First-principles data

Ag2Cu (P63/mmc) | HSE06 | calculated band gap 0.00 eV
Co4Al3Sn (P4/mmm), on the lattice of Co4Al3Ge | PBEsol+DMFT | largest lasting moment of a d shell in the paramagnet 0.263 μB | largest instantaneous moment of a d shell 1.306 μB | mass enhancement of the quasiparticles 1.499
LaNRh₂Si₂ (I4/mmm), (100) in-plane biaxial strain of +3% | PBEsol | lowest optical phonon at the zone centre (negative if imaginary) 95.13 cm⁻¹
Be₃Se₄Zn (Amm2) | PET-OMat-S (machine-learned potential) (remark: without LO-TO splitting) | highest zone-center phonon 553 cm-1
GaO₄Ta (Cmmm) | HSE06 | calculated band gap 3.64 eV [observed: GaO4Ta (P2/c): band gap 4.61 eV (powder, diffuse reflectance)]
TaB (Cmcm), +1.5% shear strain between [100] and [010] | HSE06 | density of states within about 0.2 eV of the Fermi level 0.187 states/eV per atom | mean Fermi velocity 7.346 10⁵ m/s | energy relative to the unstrained cell 1.997 meV/atom | shear stress 3.832 GPa
B₂NP (P3m1) | GFN1-xTB (tight binding) (remark: without LO-TO splitting) | highest zone-center phonon 938 cm-1
Br₃ClP₄Se₄ (Cm) | PET-MAD-S 1.6+D3(BJ) (machine-learned potential) | volume 25.3 Å³/atom
AuO₂Rb₅Te (P4/mmm) | PET-OMAD-S (machine-learned potential) | lowest optical phonon at the zone centre (negative if imaginary) 42.69 cm⁻¹ | mean lattice thermal conductivity at 300 K 0.754 W/(m K) | lattice thermal conductivity across the c axis at 300 K 0.731 W/(m K) | lattice thermal conductivity along the c axis at 300 K 0.801 W/(m K) | mean lattice thermal conductivity at 300 K with a single isotope of each element 0.756 W/(m K)
Ag₂CaCu₄ (I4/mmm) | HSE06 | calculated band gap 0.00 eV
Br₅CaClMn (P1) | HSE06 | calculated band gap 1.06 eV
Hf₂Pt₃Sc (P4/mmm) | r2SCAN+SOC | formation energy -1.10 eV/atom
CsIrSe₂ (R3m) | PBEsol | hole mass (harmonic mean over directions) 0.781 m_e | shear modulus (Hill average) 34.12 GPa | Young's modulus (Hill average) 86.78 GPa | elastic constant C11 130.7 GPa | elastic constant C12 47.99 GPa
HgS₂Zn (Pmn2₁), (001) in-plane biaxial strain of -0.75% | mTASK | calculated band gap 1.77 eV
Sc4AgAl3 (I4/mmm) | r2SCAN-L | volume 19.4 Å³/atom
TaNbPt4Al6 (I4/mmm) | LDA | formation energy -0.75 eV/atom
As₂Sn₂TiZr (P4mm) | PBEsol (remark: without LO-TO splitting) | highest zone-center phonon 240 cm-1
PbSe₂ (I4/mcm) | LAK | volume 29.0 Å³/atom
H₂K₂Se (C2/c), at the lattice parameters of K₂H₂Te | r²SCAN (remark: without LO-TO splitting) | highest zone-center phonon 4271 cm-1
Li4CaSb2 (R-3m) | PET-OMat-S+D3(BJ) (machine-learned potential) | volume 20.4 Å³/atom
ClCu₂HO (P4mm) | optB88-vdW (remark: without LO-TO splitting) | highest zone-center phonon 3439 cm-1
CsCl-type AgLa (Pm-3m) | WC | density of states within about 0.2 eV of the Fermi level 1.081 states/eV per atom | mean Fermi velocity 4.677 10⁵ m/s
HfMoSn (I4/mmm), at the lattice parameters of HfNbSn | r²SCAN | mean distance to the nearest neighbour 2.875 Å | mean distance from the Mo site to its 12 nearest neighbours 2.973 Å
BRu₃Ta (Pm-3m) | RPA@r2SCAN | formation energy -0.30 eV/atom